Computed values

SrW4C4 (space group I4/m) by r2SCAN => atomic volume 13.1 Å^3/atom
NiRhO3 (space group R-3) by r2SCAN => atomic volume 9.9 Å^3/atom
GaGeAsSe (space group R3m) by r2SCAN+rVV10 => atomic volume 24.4 Å^3/atom
GeP (space group R-3m) by r2SCAN => atomic volume 22.7 Å^3/atom; vs lab value: GeP (C2/m): volume = 20.75 Å³/atom (90 K, diffraction)